DFT results

Compound  Symmetry  Functional  Remark  Result  measured
lanthanum tungsten nitride (La3W2N7)  No. 42  r²SCANh  -  computed direct band gap 2.15 eV; E_hull (compound itself excluded from the hull) 37 meV per atom  -
spinel ZnCr2Se4  -  PBE  -  computed direct band gap 0.20 eV  optical gap = 1.28 eV (spinel, optical measurement)
RbCaIn2P3  P42/mmc  HSE06  -  computed direct band gap 1.09 eV  -
BaAl2O4 (barium aluminate)  No. 82  HSE06  -  computed direct band gap 5.86 eV  BaAl2O4 (P63): optical gap = 6.5 eV (roughly, at 10 K, by ultraviolet excitation spectroscopy, on a powder)
Cs4Ti2S7  C2  HSE06  -  computed direct band gap 2.31 eV  -
Th2SbON  No. 119  HSE06  -  computed direct band gap 1.01 eV  -
AgCuSe  Pnma  HSE06  -  computed direct band gap 0.69 eV  -
cubic perovskite cesium magnesium chloride  -  HSE06  -  computed direct band gap 5.84 eV  CsMgCl3 (P63/mmc): band gap = 8.5 eV
Sr3W2O8F2  No. 2  HSE06  -  computed direct band gap 6.14 eV  -
TcCl4  Cmce  r²SCAN+rVV10  -  computed direct band gap 0.97 eV  -
rubidium dysprosium fluoride (Rb3DyF6)  No. 225  HSE06  4f levels left out  computed direct band gap 7.80 eV  -
GaTeCl  No. 58  HSE06  -  computed direct band gap 3.17 eV  -
K3Ag3F13  P-1  r2SCAN  -  computed direct band gap 1.18 eV  -
Pb(SeO3)2  No. 147  HSE06  -  computed direct band gap 2.48 eV  -
yttrium zirconium oxide (Y4Zr3O12)  No. 2  HSE06  -  computed direct band gap 6.01 eV; crystallographic density Dx 5.45 g/cm^3; E_hull (compound itself excluded from the hull) -14 meV per atom  -
AgTe2I  No. 14  HSE06  -  computed direct band gap 1.72 eV  -